Calculations on a sheet of SnSTe [P3m1] (2 layers) with PBE+D3(BJ) yield a density of states within about 0.2 eV of the Fermi level of 0.339 states/eV per atom. Calculations on a freestanding sheet of NbSe2 [No. 166] (number of layers: 1) with LDA yield a cleavage energy of 0.28 J/m2. Calculations on the (001) surface of ordered ZrGe0.5Si1.5 [No. 12] (t_film = 22.3 Å) with LDA (remark: doubtful: it includes the strain energy of another functional's geometry) yield a surface energy of 1.59 J/m2. Calculations on Ga(Ge) (site 2 of 3) in ordered Ge1.5Si1.5N4 [No. 9] (1-in-6 replacement) with PBE yield a lattice constant a of 8.093 Å, a lattice constant b of 13.98 Å, a lattice constant c of 5.807 Å, a mean distance from the doped site to its 4 nearest neighbours of 1.896 Å and a change in volume per atom of 0.819 %. Measurements on YTaO4 (C2/c) find an optical gap of 5.0 eV (single crystal, absorption edge from Tauc plots of polarized transmittance). With PBE0@PBE, we obtain for M'-type YTaO4 a computed smallest direct gap of 7.083 eV. With PBEsol, we obtain for v(O)^0 (5-fold site) in K3TaO8 [No. 121] (24-atom supercell, referenced to the pure elements) a formation energy of 0.02 eV. With RPBE, we obtain for a thin film exposing the (100) face of WP (thickness ≈ 8 Å) a density of states within about 0.2 eV of the Fermi level of 0.536 states/eV per atom. With LDA, we obtain for the (11-20) surface of NiAl6 [No. 166] (t_film = 7.0 Å) a computed band gap of 0.00 eV.